DFT results

Compound	Symmetry	Functional	Result	experimental value
α-germanium selenide	Pnma	Boltzmann equation in r2SCAN+rVV10	ratio of coherence conductivity κ_c to total lattice thermal conductivity κ_L at 300 K (BTE with the r2SCAN functional) 3.00 %; κ_L,max/κ_L,min (r2SCAN+vdW, 300 K) 6.38; lowest principal lattice thermal conductivity at 300 K from the phonon Boltzmann equation with r2SCAN force constants 1.41 W/m-K; mean relative phonon linewidth at 300 K (dispersion-corrected r2SCAN) 1.0 %; r2SCAN BTE lattice thermal conductivity at 300 K, averaged over x, y and z 4.69 W/m-K	thermal conductivity 2.2 W/(m K) (polycrystal, 300 K)
LiMgPtGe	F-43m	DFT-r2SCAN	width of the transparency window above the lowest plasmon 0.00 eV; photon-energy span of the hyperbolic band 0.00 eV; chroma C* 42; CIE L* 53; a* 38; colour coordinate b* -17	-
Na2MgSn2S6	C2/m	DFT-HSE06	calculated smallest direct band-gap energy E_g,dir 2.92 eV; density 3.39 g/cm³; ΔE vs. competing phases -21 meV per atom	-
rock-salt BaTe	Fm-3m	DFT-r2SCAN	density 4.99 g/cm³; ΔE vs. competing phases -312 meV per atom; cohesive energy 4.27 eV atom⁻¹	density 5.13 g/cm³ (298 K), cohesive energy 707 kJ/mol, or 3.66 eV per atom (heats of formation)
FeTiO3	Cc	r2SCAN+U with the gap of HSE06, with independent particles	optical constant k of the film at 248 nm 0.77; thin-film refractive index (n) at λ = 248 nm 2.73	-
(130)-oriented Hf4GaN2 surface	Cmcm	DFT-r2SCAN	surface formation energy 1.73 J m⁻²	-
(120)-oriented HfTi4Bi4 surface	I4/m	DFT-r2SCAN	vacuum work function 4.04 eV	-
Th4GeAs3	Cmmm	r2SCAN+rVV10	net magnetization 0.00 Bohr magnetons per atom	-